Calculated properties

[PBEsol] rutile VO2, (100)-oriented surface, film thickness 9.1 Å: average nearest-neighbor distance ⟨d_NN⟩ = 1.827 Å, separation of the film's two opposite outermost atomic planes = 8.758 Å, min. internuclear distance = 1.746 Å
[PW91] SrCa2F6 (space group #164), (10-10)-oriented surface, film thickness 13.6 Å: CBM depth below vacuum = 0.60 eV
[SevenNet-l3i5 (machine-learned potential)] KLaHf2O6 (space group I-42m), (100) surface, 5.7 Å film: surface energy γ = 0.86 J/m²
[WC] zinc-blende SiGe (space group F-43m), (110) surface, 11.8 Å film, hydrogen-capped: ionization energy = 4.45 eV
[PBE0@PBE] α-TeI (space group #2), ultrathin sheet, 2-layer stack: calculated electronic band gap = 2.06 eV; vs experimental value: bulk TeI (P-1): band gap = 1.1 eV (300 K, thermal activation)
[PBE+D3(BJ)] NbWTe4 (space group #8): electronic DOS in a window of about ±0.2 eV centered on the Fermi energy = 0.516 states/eV per atom
[PBE+D3(BJ)] 2H-PbI2, ultrathin sheet, 2-layer stack: hole eff. mass (directional harmonic avg.) = 1.877 m_0
[PBE] HfNb3C2N2 (space group #187), sulfur-for-nitrogen substitution, 1 out of 8: electronic DOS in a window of about ±0.4 eV centered on the Fermi energy = 0.392 states/eV per atom
[PBE] Zr2CS MAX phase (space group #194), (11-20)-oriented surface, film thickness 5.1 Å: surface energy γ = 2.15 J/m²
[LDA] LiOH (space group #129) (remark: doubtful: it includes the strain energy of another functional's geometry): formation energy from the elements = -1.77 eV/atom; vs experimental value: formation enthalpy = -487.23 kJ/mol (298 K)
[HSE06@PBE] Rb2O (space group #166): calculated electronic band gap = 1.50 eV
[r2SCAN] Y2BiO2 (space group #139): a = 3.869 Å, lattice parameter c = 13.49 Å; vs experimental value: a = 3.873 Å (powder)